Calculated properties

PBEsol+D3(BJ) run on orthorhombic ordered Cs0.75Na0.25Se (space group Immm, no. 71) finished: theoretical bandgap = 0.24 eV
HSE run on monoclinic ordered AgCuAl0.5In0.5GaSe2Te2 (space group C2, no. 5), (100) plane strained biaxially by +1% finished: theoretical lowest direct band-gap energy E_dir = 1.175 eV
MACE-MPA-0 (machine-learned potential) run on cubic Mn3FeNi12 (space group Im-3m, no. 229) finished: bulk modulus = 197 GPa
GGA-PBEsol run on Mn2TiS4 (space group Cm), -1.6% biaxial strain in the (001) plane finished: atomic volume = 13.8 A^3/atom
DFT-LDA run on alpha-bismuth(III) telluride finished: atomic volume = 33.1 A^3/atom; vs lab value: volume 33.87 Å³/atom (diffraction)
DFT-LDA run on tetragonal Ba2CuFeO3S (space group P4/nmm, no. 129), (100) plane strained biaxially by -3.6% finished: density of states N(E) averaged over approximately EF ± 0.4 eV = 0.366 states/eV per atom, spin polarization ratio near the Fermi energy = -57.79 %, largest atomic spin magnetic moment = 3.445 Bohr magnetons
HSE06+D3(BJ) run on C2H4N2Te2 (space group P21/c) (remark: doubtful) finished: hole effective mass (harmonic mean over directions) = 1.061 m0
r²SCAN run on Pb3ZnSe3Te (space group Pm) finished: Pb-site bond length averaged over the 4 nearest neighbours = 3.007 Å
MACE-MPA-0 (machine-learned potential) run on rhombohedral In3Ga3PAs5 (space group R3, no. 146), under uniaxial strain of +0.5% in the [0001] direction finished: total energy per atom referenced to zero strain = 0.214 meV atom⁻¹, uniaxial tensile stress (negative in compression) = 0.523 GPa
PET-MAD-S 1.6 (machine-learned potential) run on B6NP5 (space group Pmm2), +3% biaxial strain in the (001) plane finished: total energy per atom referenced to zero strain = 22.92 meV atom⁻¹, average in-plane stress (σxx + σyy)/2 (tensile > 0) = 10.95 GPa
GGA-PBEsol run on tetragonal Rh4Co5 (space group I4/mmm, no. 139) finished: density of states N(E) averaged over approximately EF ± 0.2 eV = 1.529 states/eV per atom, spin polarization ratio near the Fermi energy = -11.47 %, largest atomic spin magnetic moment = 1.638 Bohr magnetons
r²SCAN run on cubic hafnium orthosilicate (HfSiO4) (space group F-43m, no. 216), under uniaxial strain of +1.2% in the [110] direction finished: total energy per atom referenced to zero strain = 0.700 meV atom⁻¹, uniaxial tensile stress (negative in compression) = 0.819 GPa
r²SCAN run on tetragonal Rb2VBr5 (space group I4mm, no. 107), under uniaxial strain of -0.8% in the [001] direction finished: spin polarization ratio near the Fermi energy = 100 %, largest atomic spin magnetic moment = 1.968 Bohr magnetons, total energy per atom referenced to zero strain = 0.079 meV atom⁻¹, uniaxial tensile stress (negative in compression) = -0.072 GPa
TASK run on trigonal In2Zn2O5 (space group P-3m1, no. 164) finished: hole effective mass (harmonic mean over directions) = 1.783 m0
PET-OMat-S (machine-learned potential) run on orthorhombic Fe4CoNi2 (space group Fmm2, no. 42), (001) plane strained biaxially by +3% finished: total energy per atom referenced to zero strain = 17.49 meV atom⁻¹, average in-plane stress (σxx + σyy)/2 (tensile > 0) = 7.852 GPa
r²SCAN run on monoclinic ordered CdS0.2Se0.2Te0.6 (space group Cm, no. 8) finished: enthalpy of formation = -0.63 eV atom⁻¹
GGA-PBEsol run on orthorhombic RuAuNi4Si6 (space group Pmm2, no. 25) finished: ΘD (elastic) = 459.5 K
SevenNet-0 (machine-learned potential) run on trigonal TiTa2W6 (space group P-31m, no. 162) finished: enthalpy of formation = -0.23 eV atom⁻¹
HISS run on ordered W0.5Mo0.5S1.5Se0.5, isolated sheet, uniaxial strain εyy = +1%, y in-plane and ⊥ shortest lattice vector finished: effective mass of electrons = 0.32 m0
HSE06+D3(BJ) run on orthorhombic C4H12Ge (space group Pnma, no. 62) finished: theoretical bandgap = 6.88 eV
HSE run on monoclinic La6BiSbSe6 (space group Cm, no. 8) finished: theoretical bandgap = 1.34 eV
SevenNet-l3i5 (machine-learned potential) run on orthorhombic RuGe3O8 (space group Immm, no. 71) finished: Hill-averaged shear modulus GH = 111.1 GPa, Hill-averaged Young's modulus = 283.8 GPa, Poisson's ratio from the Hill-averaged bulk and shear moduli = 0.277, longitudinal sound speed in the polycrystalline material = 7.665 km s⁻¹, polycrystalline shear wave velocity = 4.255 km s⁻¹, ΘD (elastic) = 653.2 K
MACE-MPA-0 (machine-learned potential) run on tetragonal Pt4Ni4Ga (space group I4/mmm, no. 139) finished: atomic volume = 13.4 A^3/atom
r2SCAN+D3(BJ) run on monoclinic C7H8N4Te (space group P21, no. 4), (010) plane strained biaxially by -3% finished: theoretical lowest direct band-gap energy E_dir = 1.658 eV
r²SCAN run on tetragonal Co4PtPd2Ni3 (space group P4mm, no. 99) (remark: without LO-TO splitting) finished: maximum zone-center phonon frequency (no LO-TO splitting) = 261 cm^-1
GGA-PBEsol run on Ba2CoOsO6 (space group Fm-3m) (remark: not the ground state) finished: mass density = 8.152 g/cm^3, mean nearest-neighbour distance = 2.120 Å, a-axis length = 7.963 Å, Ba-site bond length averaged over the 12 nearest neighbours = 2.816 Å
GGA-PBEsol run on rhombohedral Hg5Mg2Te7 (space group R-3m, no. 166) (remark: doubtful: the average over energy may be far from the value at the Fermi level itself, and can even change the other way) finished: density of states N(E) averaged over approximately EF ± 0.4 eV = 0.433 states/eV per atom
M06-2X run on hexagonal BaAgBi (space group P63/mmc, no. 194) (remark: doubtful) finished: theoretical lowest direct band-gap energy E_dir = 2.374 eV
GGA-PBEsol run on monoclinic SnSi6C3Ge4 (space group Cm, no. 8) finished: density of states N(E) averaged over approximately EF ± 0.4 eV = 0.189 states/eV per atom
MACE-MPA-0+D3(BJ) (machine-learned potential) run on ZrPtS4 (space group C2/m) finished: atomic volume = 20.5 A^3/atom
PET-OMat-S+D3(BJ) (machine-learned potential) run on monoclinic ordered SbGaS2.5Se0.5 (space group C2, no. 5) (remark: without LO-TO splitting) finished: maximum zone-center phonon frequency (no LO-TO splitting) = 364 cm^-1
rev-vdW-DF2 run on rhombohedral Te3As4 (space group R-3m, no. 166) finished: atomic volume = 26.0 A^3/atom